DFT results

Crystal; Symmetry; Theory; Result; measured
lithium carbonate; Cm, #8; r2SCAN+rVV10; calculated smallest valence-to-conduction band separation at the same k-point 5.88 eV; Li2CO3 (C2/c): optical gap = 7.5 eV (roughly, between 7.1 and 7.6 eV by the onset's assumed shape, at 295 K, by reflection electron energy loss spectroscopy)
lithium scandium sulfide (LiScS2); C2, #5; r²SCAN; "density 2.71 g/cm^3; decomposition energy ΔE_d (compound minus competing phases) 18 meV per atom; E_coh per atom 4.88 eV/atom"; -
manganese(III) phosphate; I-4, #82; r2SCAN+U; "density 3.15 g/cm^3; decomposition energy ΔE_d (compound minus competing phases) 84 meV per atom"; MnPO4 (purpurite, Pnma): density = 3.4 g/cm³
Eu2Ir3PtSi4; P-4m2; PBE; "maximum local magnetic moment 6.62 Bohr magnetons; magnetisation μ_0M 0.00 T; Fermi-level spin polarization magnitude 0.0 %; lowest energy among non-FM spin configurations, referenced to FM -17 meV per magnetic atom"; -